First-principles data

Q: What does r2SCAN+D3(BJ) give for a sheet of BiTe2 (C2/m) (1 layer)?
A: The hole effective mass (harmonic mean over directions) is 0.194 m_0.

Measurements on bulk Mg3N2 (Ia-3) find a band gap of 2.8 eV.
Q: What does HSE give for the (001) face of anti-B-sesquioxide-type Mg3N2 (10.6 Å film)?
A: The computed band gap is 0.46 eV.

Experimentally, undoped Cu2ZnGeS4 (I-4) has a band gap of 2.25 eV (single crystal, spectroscopic ellipsometry at room temperature).
Task: estimate the HSE result for the B_Ge defect in kesterite-type Cu2ZnGeS4 (1 in 4).
Answer: computed largest gap near EF 2.038 eV and computed electronic gap between occupied and empty levels 0.000 eV

Task: estimate the N12 result for the Pt_Ni^× defect in rhombohedral Pt4Ni3 (R3, no. 146) (28-atom cell).
Answer: DOS within ~0.4 eV of EF 1.518 states/eV per atom, spin polarisation in the vicinity of the Fermi level -34.05 %, total spin moment ms of the cell 12.42 Bohr magnetons and largest local magnetic moment (spin contribution) 0.682 Bohr magnetons

Task: estimate the r2SCAN+D3(BJ) result for a sheet of monoclinic TaNi2Te3 (P21/m, no. 11) (2 layers).
Answer: mean nearest-neighbour distance 2.532 angstrom, thickness d from the bottommost to the topmost atom 10.81 angstrom and average interlayer spacing 6.940 angstrom

Q: What does r2SCAN+SOC give for the (100) surface of La4InTe3 (I4/mmm) (12.8 Å film) (remark: doubtful: it includes the strain energy of another functional's geometry)?
A: The E_surf is 0.52 J m⁻².

Task: estimate the HSE result for the Ta_Y defect (12-fold site) in monoclinic Y3RuI3 (P21/m, no. 11) (1 in 12) (remark: doubtful: the moment doesn't fit the electron count, so bands are partly filled on this k-mesh).
Answer: computed electronic gap between occupied and empty levels 0.000 eV, total spin moment ms of the cell 1 Bohr magnetons and largest local magnetic moment (spin contribution) 0.721 Bohr magnetons

Task: estimate the BLYP+D3(BJ) result for the Si_P defect in monoclinic In5P2As3 (C2, no. 5) (1 in 6) (remark: doubtful: it includes the strain energy of another functional's geometry).
Answer: substitution energy E_sub 1.60 eV

Task: estimate the rMS-RPBEl result for Rb2RuCl4Br2 (I4/mmm).
Answer: DOS within ~0.4 eV of EF 0.367 states/eV per atom, spin polarisation in the vicinity of the Fermi level -98.64 % and largest local magnetic moment (spin contribution) 1.497 Bohr magnetons

Task: estimate the HSE result for the Hg_Ga defect in cubic Ir7Ga (Fm-3m, no. 225) (1 in 4).
Answer: substitution energy E_sub 2.87 eV

Q: What does r2SCAN+SOC give for the Pt_Au defect in rhombohedral Sc4AuCu2Ga (R-3m, no. 166) (1 in 4)?
A: The DOS within ~0.4 eV of EF is 0.637 states/eV per atom.

Q: What does HISS give for the (10-10) surface of Sc4RhPd2Ag (R-3m) (6.7 Å film)?
A: The electron work function is 3.29 eV.